{"compound": "triclinic potassium tribromide (KBr3)", "space_group": "#2", "method": "LDA", "atomic volume [A^3/atom]": 33.2}
{"compound": "hexagonal AlGaCu2O4", "space_group": "#187", "method": "GGA-PBEsol", "atomic volume [A^3/atom]": 10.4}
{"compound": "orthorhombic Cd3S2Se", "space_group": "#44", "method": "PET-MAD-S 1.6 (machine-learned potential)", "atomic volume [A^3/atom]": 26.5}
{"compound": "tetragonal AgRu4Nb3", "space_group": "#139", "method": "HSE", "atomic volume [A^3/atom]": 15.4}
{"compound": "tetragonal Cu2Sc3", "space_group": "#139", "system": "at p = 4 GPa", "method": "HSE", "atomic volume [A^3/atom]": 18.4}
{"compound": "monoclinic KRbS5", "space_group": "#8", "method": "GGA-PBEsol", "atomic volume [A^3/atom]": 30.1}
{"compound": "CsN3", "space_group": "R-3m", "method": "GGA-PBEsol", "atomic volume [A^3/atom]": 26.8}
{"compound": "monoclinic GaIn3N2SbP", "space_group": "#8", "method": "r²SCAN", "atomic volume [A^3/atom]": 20.8}
{"compound": "cubic AlIrHfBa", "space_group": "#216", "method": "HSE", "atomic volume [A^3/atom]": 20.2}
{"compound": "tetragonal ZnPtV4", "space_group": "#123", "method": "PET-OMat-S (machine-learned potential)", "atomic volume [A^3/atom]": 14.0}
{"compound": "orthorhombic NiIrMo2", "space_group": "#65", "method": "GGA-PBEsol", "atomic volume [A^3/atom]": 13.8}
{"compound": "BaPdGa", "space_group": "P4/nmm", "method": "GGA-PBEsol", "atomic volume [A^3/atom]": 26.9}
{"compound": "triclinic TaZr4", "space_group": "#2", "method": "PET-OMat-S (machine-learned potential)", "atomic volume [A^3/atom]": 22.1}
{"compound": "cubic Pt3Ta", "space_group": "#221", "method": "GGA-PBEsol", "atomic volume [A^3/atom]": 15.4, "measured": "Pt3Ta (Pmmn): volume 15.39 Å³/atom (diffraction)"}
{"compound": "NaCl-type tin telluride", "method": "GGA-PBEsol", "atomic volume [A^3/atom]": 30.7, "measured": "volume 31.45 Å³/atom (diffraction)"}
{"compound": "tetragonal AlBa", "space_group": "#139", "method": "r²SCAN", "atomic volume [A^3/atom]": 34.5}
{"compound": "cubic tetranickel nitride (Ni4N)", "space_group": "#221", "system": "under biaxial strain of -0.8% in the (001) plane", "method": "r²SCAN", "atomic volume [A^3/atom]": 10.0}
{"compound": "tetragonal ordered Hf0.5Zr0.5Ge", "space_group": "#123", "method": "PET-OMAD-S (machine-learned potential)", "atomic volume [A^3/atom]": 19.5}
{"compound": "CoNb", "space_group": "P4/mmm", "method": "GGA-PBEsol", "atomic volume [A^3/atom]": 13.6}
{"compound": "orthorhombic MoTi2Si6", "space_group": "#21", "method": "PET-OMAD-S (machine-learned potential)", "atomic volume [A^3/atom]": 13.6}
{"compound": "1T-TaS2", "space_group": "P-3m1", "system": "+2.4% uniaxial strain along [11-20]", "method": "HSE06+D3(BJ)", "atomic volume [A^3/atom]": 18.3, "measured": "unstrained TaS2 (Fmm2): volume 35.06 Å³/atom (diffraction)"}
{"compound": "tetragonal Ir3Fe", "space_group": "#123", "system": "under biaxial strain of +1.5% in the (001) plane", "method": "r²SCAN", "atomic volume [A^3/atom]": 14.0}
{"compound": "monoclinic Bi2ScAsSe4Te2", "space_group": "#8", "method": "r²SCAN+D3(BJ)", "atomic volume [A^3/atom]": 28.2}
{"compound": "SrNb2O6", "space_group": "C2/m", "method": "r²SCAN", "atomic volume [A^3/atom]": 14.7, "measured": "SrNb2O6 (P21/c): volume 13.18 Å³/atom (diffraction)"}